DFT results

According to HSE06@PBE, CaZn3O4 in Amm2 has a theoretical band gap of 2.83 eV.

At the LDA level, EuSe in Fm-3m (on the lattice of EuS) shows a net spin moment of 3.43 Bohr magnetons per atom. When unstrained EuSe (rock salt, Fm-3m) is measured, the saturation moment per atom is 3.5 μB (0 K, saturation magnetisation).

According to GGA-PBE, ordered SnS0.5Se0.5 in R-3m has a crystallographic density D_x of 5.508 g/cm^3, a mean nearest-neighbour (NN) spacing of 2.953 Å, a unit-cell parameter a of 4.205 Å, a cell parameter along the c axis of 20.58 Å and an average of the 6 shortest interatomic distances from the Sn site of 2.973 Å.

At the rev-vdW-DF2 level, WPCl in P-6m2 (1 GPa) shows a unit-cell parameter a of 3.021 Å, a cell parameter along the c axis of 13.04 Å, a crystallographic density D_x of 8.065 g/cm^3 and a mean nearest-neighbour (NN) spacing of 2.510 Å.

According to GGA-PBE, HfTi2VO8 in P2 (uniaxial strain ε = +1% along [010]) has a net spin moment of 0.08 Bohr magnetons per atom.

According to GGA-PBE, LuMn4P12 in Im-3 has a V/N of 14.5 Å³/atom.

At the PET-MAD-S 1.6 (machine-learned potential) level, ordered Sn0.25Si0.75 in Pmn21 ([010]–[100] shear strain: +5.4%) shows an energy relative to the unstrained structure of 6.567 meV/atom and a shear stress of 1.695 GPa.

At the LDA level, ordered Mg0.2Zn0.8O in Cm shows a theoretical smallest valence-to-conduction band gap at the same k-point of 1.187 eV. In experiments on Mg0.2Zn0.8O (alloy, Fm-3m), the smallest direct gap is 4.73 eV (film, abstract says band gap).